First-principles data

[DFT-PBEsol] Ag₂HgS₂Se₂Si [Fmm2]: volume per atom = 23.5 A^3/atom
[DFT (r2SCAN)] F₃GaH₃N [Aem2], +1.5% isotropic strain within the (010) plane: volume per atom = 9.1 A^3/atom; vs experiment: unstrained F3GaH3N (Aem2): volume 9.14 Å³/atom (diffraction)
[HSE12s] Sr2PtCoSi2 [P-4m2]: density of states within about 0.2 eV of the Fermi energy = 0.263 states/eV per atom
[r2SCAN0] NbRb₂S₄V [P-6m2]: calculated Eg (direct) = 1.272 eV